Calculated properties

[HSEsol] MgSc2Co (space group P4/mmm, No. 123): magnetic moment = 0.27 μB/atom
[LDA] KErO2 (space group R-3m), +1.6% uniaxial strain along [0001]: magnetic moment = 0.75 μB/atom
[PBEsol+SOC] CsTiI3 (space group P63/mmc), +2% biaxial strain in the (10-10) plane: magnetic moment = 0.28 μB/atom
[WC] RbCrI3 (space group C2/m, No. 12), ferromagnetic (001) sheets with alternating magnetization: magnetic moment = 0.00 μB/atom
[mTASK] Y2ZnMnO6 (space group C2/m, No. 12), FM spin arrangement: magnetic moment = 0.30 μB/atom
[HSE06] Fe2CoB2 (space group P4/mbm, No. 127): magnetic moment = 1.33 μB/atom
[r2SCAN] NpCo2Ge2 (space group I4/mmm, No. 139): magnetic moment = 0.82 μB/atom
[PBEsol+SOC] CoPtAgCu (space group Pmm2, No. 25), same cell size and shape as CoNiAgCu: magnetic moment = 0.39 μB/atom
[PBEsol] ReRh5Ni2 (space group I4/mmm), at 4 GPa: magnetic moment = 0.07 μB/atom
[r2SCAN] FePdS2 (space group P-6m2): magnetic moment = 0.63 μB/atom
[optPBE-vdW] MgY5Mn3Ni3 (space group Imm2): magnetic moment = 0.77 μB/atom
[PBEsol] Mn2NiAl3 (space group P4/mmm, No. 123): magnetic moment = 0.70 μB/atom
[LDA] rhenium ditelluride (space group P-3m1, No. 164): magnetic moment = 0.33 μB/atom
[HSE06] CaCu3O4 (space group Cmmm, No. 65), under uniaxial strain of -0.5% in the [010] direction (remark: doubtful): magnetic moment = 0.12 μB/atom
[HSE06] Sc3CoRh2Pt6 (space group C2/m, No. 12), biaxial ε∥ = -3.6%, (001) plane: magnetic moment = 0.27 μB/atom
[r2SCANh] ilmenite-type nickel titanate, pressurized to 12 GPa: magnetic moment = 0.40 μB/atom [lab value: NiTiO3 (R-3) at ambient pressure: saturation moment per atom = 0.446 μB (in a saturating field, 1.5 K, pulsed-field magnetisation)]
[LDA] TaIrCoZn (space group F-43m, No. 216): magnetic moment = 0.15 μB/atom
[PBEsol+SOC] Co2Al (space group P6_3/mmc, No. 194): magnetic moment = 0.63 μB/atom
[r2SCAN] URhAl (space group P-62m, No. 189), under uniaxial strain of +2.25% in the [0001] direction: magnetic moment = 0.74 μB/atom [lab value: unstrained URhAl (P-62m): saturation moment per atom = 0.35 μB (single crystal, 2 K, SQUID magnetometry)]
[PBEsol+SOC] MnCo7 (space group P-6m2, No. 187) (remark: doubtful): magnetic moment = 0.78 μB/atom
[SOGGA11] Cr7Ge (space group I4/mmm, No. 139): magnetic moment = 0.00 μB/atom
[rSCAN] IrTl2BiO8 (space group Cmmm, No. 65): magnetic moment = 0.16 μB/atom
[HSE06] Fe4GaAlN2 (space group P-6m2): magnetic moment = 0.08 μB/atom
[EV93] Fe2NiB2 (space group P4/mbm, No. 127): magnetic moment = 0.79 μB/atom
[LDA] Ni3Pt4Cu (space group P4/mmm, No. 123), under uniaxial strain of +3% in the [001] direction, other dimensions fixed: magnetic moment = 0.37 μB/atom
[r2SCAN] V2Sn3Se10 (space group P-3m1, No. 164), pressurized to 2 GPa: magnetic moment = 0.15 μB/atom
[OFR2] CoIn2TiO6 (space group R3, No. 146), biaxial ε∥ = +1.5%, (0001) plane: magnetic moment = 0.30 μB/atom
[r2SCAN] TaV2MoO6 (space group R3, No. 146), biaxial ε∥ = -1.6%, (0001) plane (remark: doubtful: the cells may differ in a second way, such as a distortion that only some of them made, so their differences needn't come from the stated change): magnetic moment = 0.30 μB/atom
[r2SCAN+rVV10] HgMnBr6 (space group C2/m, No. 12): magnetic moment = 0.38 μB/atom
[PBEsol] CoNiO3 (space group R-3, No. 148): magnetic moment = 0.20 μB/atom
[HSE06] FeMnPtPd2Ni3 (space group Pm), at 1.5 GPa (remark: doubtful: the cell isn't fully relaxed): magnetic moment = 1.39 μB/atom
[HSE06] Mn4SnC2As (space group P-6m2, No. 187), same cell size and shape as Mn4GeC2As: magnetic moment = 1.71 μB/atom